Simulation summary

| compound | space group | system | theory | calculated energy gap [eV] | experimental value |
|---|---|---|---|---|---|
| LuPd4In | F-43m | on the lattice of LuCu4In | r²SCAN | 0.0 | - |
| Ag₂In₂Se₃S | Pm, monoclinic | -1% uniaxial strain parallel to [010] | r²SCAN | 0.0 | - |
| Ta2ZrSi3C6 | P3m1 | - | HSE12s | 0.0 | - |
| VTl₂F₄ | I4/mmm, tetragonal | under biaxial strain of +1.6% in the (001) plane | HISS | 2.2 | - |
| wurtzite CdTe | P6₃mc, hexagonal | - | r2SCANh+SOC | 1.5 | CdTe (P63mc): band gap 1.47 eV (film, UV-Vis absorption) |
| GaAl2N3 | Imm2 | - | AM05 | 3.2 | GaAl2N3 (alloy, P63mc): band gap 4.87 eV (film, optical transmittance and reflectance) |
| In₅As₂PSO₂ | Pmm2, orthorhombic | - | BLYP | 0.0 | - |
| Mg₂Zn₂SSe₃ | Pmm2, orthorhombic | - | PBEsol+D3(BJ) | 2.0 | - |
| MnFe₂Al₃ | P4/mmm, tetragonal | - | PBEsol+SOC | 0.0 | - |
| LuO | P6₃/mmc, hexagonal | in the unit cell of ScO | HSE06 | 0.0 | - |
| K₃F₂Cl | Immm, orthorhombic | - | LDA | 4.8 | - |
| TiV5 | C2/m | - | r²SCAN | 0.0 | - |
| Ag2HgSnSeS3 | Cm | - | BEEF-vdW | 0.0 | - |
| ZrPd₅ | Cmmm, orthorhombic | - | HSE06 | 0.0 | - |
| BaCuBSe₃ | C2/m, monoclinic | - | MS1 | 1.2 | - |
| La₂Pt₂Al | Immm, orthorhombic | - | r2SCAN+rVV10 | 0.0 | - |
| MgMnC2O6 | R-3 | -1.5% biaxial strain in the (10-10) plane, other dimensions held | PBEsol | 2.0 | - |
| post-perovskite MgGeO₃ | - | - | r²SCAN | 3.7 | MgGeO3 (Pbca): optical gap 5.68 eV (polycrystal, 295 K, diffuse reflectance) |
| XeF₂ | I4/mmm, tetragonal | - | HSE06+D3 | 4.8 | - |
| Ca₅Se₄Te | I4/m, tetragonal | - | GW (G₀W₀@r2SCAN) | 3.7 | - |
| CaMg₂PAs | P3m1, trigonal | - | PBEsol | 1.2 | - |
| Sr₂CdSb₂ | Cmc2₁, orthorhombic | - | HSE06 | 1.3 | - |
| NaLiHg₂I₆ | Cm, monoclinic | - | HSE06 | 2.4 | - |
| ScNi4Al | Cmmm | - | PBEsol | 0.0 | - |
| Sr2ScNbO6 | Fm-3m | on the lattice of Sr2AlNbO6 | optB88-vdW | 2.8 | - |
| MgSn₂HgS₄ | P2/m, monoclinic | in the unit cell of MgSn₂HgSe₄ | LDA | 0.0 | - |
| Ti₂FeCoAl₈ | I4/mmm, tetragonal | - | HISS | 0.0 | - |
| NbZrTa₂Ge₂ | I4mm, tetragonal | - | r2SCAN+SOC | 0.0 | - |
| HfTiN | Cmmm | - | HSE06 | 0.0 | - |
| MgLaY | I4mm, tetragonal | [110], [001] shear strain component = +3.38% | rVV10 | 0.0 | - |
| BeSe | P4₂/mnm, tetragonal | - | B1WC | 3.7 | BeSe (adamantine, F-43m): band gap 4.3 eV (300 K) |
| Sr2TaNbO7 | Cm | - | DSH+SOC | 7.8 | - |